Calculated properties

formula & space group & theory & calculated energy gap [eV] & experimental value \\
\hline
ZnInGaSe2S2 & C2 & HSE06 & 2.51 & - \\
NaSrMnH6 & F-43m & HSE06 & 2.71 & - \\
cubic Cl6Cs2HgSi & Fm-3m, No. 225 & HSE06 & 2.70 & - \\
monoclinic N4PuSr2U & P2/m, No. 10 & r2SCAN & 0.00 & - \\
monoclinic CeCsGeS4 & P21/m, No. 11 & HSE06 & 3.26 & - \\
cubic Ga4Sn3Sr11 & Fm-3m, No. 225 & r2SCAN & 0.00 & - \\
RbBeScSe3 & Cmcm & HSE06 & 2.49 & - \\
orthorhombic CdF6GaRb & Imma, No. 74 & HSE06 & 6.34 & - \\
orthorhombic CuLa3O2S3 & Pnma, No. 62 & r2SCAN & 1.23 & - \\
PtBi4 & I41/a & r²SCAN+rVV10 & 0.00 & - \\
Sr3Al2Ge3 & Cmcm & HSE06 & 0.00 & - \\
triclinic Br4H2Mn & P-1, No. 2 & r²SCAN+U+rVV10 & 3.58 & - \\
tetragonal AlBiGaSe4 & P4/nnc, No. 126 & HSE06 & 2.90 & - \\
monoclinic CeCs3Pu2S6 & C2/m, No. 12 & HSE06 & 2.61 & - \\
monoclinic Ca8Pd2Zn & Cm, No. 8 & r2SCAN & 0.00 & - \\
beta-gallium selenide & - & HSE06 & 1.88 & band gap = 2.0 eV \\